{"formula": "AlTaO₄", "sg": "C2/m", "case": "uniaxially strained by -2.25% along [010]", "xc": "DFT-r2SCAN", "unit-cell edge length a [Å]": 12.25, "cell parameter along the b axis [Å]": 3.696, "lattice constant c [Å]": 6.494, "density ρ [g/cc]": 6.458, "mean nearest-neighbour distance [Å]": 1.855, "minimum first-shell coordination distance d_min of Ta [Å]": 1.811, "lab value": "AlTaO4 (C2/m): a = 12.135, b = 3.776, c = 6.449 Å (database entry for the structure in Z. Anorg. Allg. Chem. 596, on the paper's own axes); unstrained AlTaO4 (alumotantite, Pbcn): density 7.47 g/cm³"}
{"formula": "TaNb2N3", "sg": "Pmn21", "xc": "PET-OMAD-S (machine-learned potential)", "atomic volume [Å³ per atom]": 11}
{"formula": "CdZnTe₂", "sg": "P3m1", "xc": "DFT-PBEsol", "remark": "without LO-TO splitting", "highest optical phonon frequency at Γ [cm^-1]": 176}
{"formula": "HfNi₄Sn", "sg": "F4̄3m", "case": "(001) biaxial strain, ε = +2%", "xc": "DFT-PBEsol", "electronic DOS in a window of about ±0.2 eV centered on the Fermi energy [states/eV per atom]": 0.902, "strain energy E_s [meV/atom]": 7.698, "mean biaxial stress (tension positive) [GPa]": 4.651}
{"formula": "HgBeS₂", "sg": "P6̄m2", "xc": "rVV10", "atomic volume [Å³ per atom]": 20}
{"formula": "SnSi₅", "sg": "P31m", "xc": "GFN1-xTB (tight binding)", "atomic volume [Å³ per atom]": 23}
{"formula": "Ba2TaSnO6", "sg": "P4/mmm", "xc": "MACE-MPA-0 (machine-learned potential)", "atomic volume [Å³ per atom]": 15}
{"formula": "alpha-WP₂", "xc": "DFT-PBE", "atomic volume [Å³ per atom]": 15, "lab value": "volume 14.60 Å³/atom (diffraction)"}